Computed values

r2SCAN, of the electrons alone, at long wavelengths predicts that PbBi2Po2S2 (R-3m, No. 166) has a refractive index anisotropy (Δn) of 0.628 and a refr. index of 4.514.
r2SCAN, of the electrons alone, at long wavelengths gives NaLi2TlCl6 (C2/m, No. 12) a refractive index anisotropy (Δn) of 0.128 and a refr. index of 1.806.
r2SCAN, of the electrons alone, at long wavelengths gives CaGa2P2 (P63/mmc) a refractive index anisotropy (Δn) of 0.068 and a refr. index of 3.220.
r2SCAN, of the electrons alone, at long wavelengths gives ScI3Cl2 (C2/c) a refractive index anisotropy (Δn) of 0.897 and a refr. index of 2.176.
HSE06, of the electrons alone, at long wavelengths predicts that delafossite copper scandium oxide (R-3m, No. 166) has a refractive index anisotropy (Δn) of 0.176 and a refr. index of 2.154.
HSE06, of the electrons alone, at long wavelengths gives LiNbWO6 (R3, No. 146) a refractive index anisotropy (Δn) of 0.089 and a refr. index of 2.160.
r2SCAN, of the electrons alone, at long wavelengths predicts that NaAuTe (Cmme, No. 67) has a refractive index anisotropy (Δn) of 1.141 and a refr. index of 2.596.
r2SCAN, of the electrons alone, at long wavelengths predicts that cadmium germanium phosphide chalcopyrite has a refractive index anisotropy (Δn) of 0.020 and a refr. index of 3.279. In experiments on CdGeP2 (I-42d), the size of the birefringence is 0.0135 (at 2100 nm, optically positive, prism) and the refractive index is 3.15 (chalcopyrite, at 10600 nm).
r2SCAN, of the electrons alone, at long wavelengths predicts that AgI (P63/mmc) has a refractive index anisotropy (Δn) of 0.011 and a refr. index of 2.550. In experiments on AgI (P63mc), the refractive index is 2.22 (printed as n_e). In experiments on AgI (iodyrite, P63mc), the size of the birefringence is 0.01 (single crystal, at 589 nm).
r2SCAN, of the electrons alone, at long wavelengths gives KSbTe2 (R-3m, No. 166) a refractive index anisotropy (Δn) of 1.416 and a refr. index of 3.440.
r2SCAN, of the electrons alone, at long wavelengths gives RbBr3 (P4/mmm) a refractive index anisotropy (Δn) of 1.621 and a refr. index of 2.170.
HSE06, of the electrons alone, at long wavelengths gives Hf2O2(CO3)F2 (Amm2, No. 38) a refractive index anisotropy (Δn) of 0.190 and a refr. index of 1.552.
r2SCAN, of the electrons alone, at long wavelengths gives cubic BaF2 (Fm-3m) a refractive index anisotropy (Δn) of 0.000 and a refr. index of 1.511. As measured, it has a refractive index of 1.4 (infrared).
r2SCAN, of the electrons alone, at long wavelengths gives HgZnTe2 (R3m) a refractive index anisotropy (Δn) of 0.018 and a refr. index of 3.263.
HSE06, of the electrons alone, at long wavelengths predicts that Bi2MoO6 (Fmm2) has a refractive index anisotropy (Δn) of 0.087 and a refr. index of 2.250.
r2SCAN, of the electrons alone gives LuOAt (C2/m, No. 12) a refractive index anisotropy (Δn) of 0.184 and a refr. index of 2.159.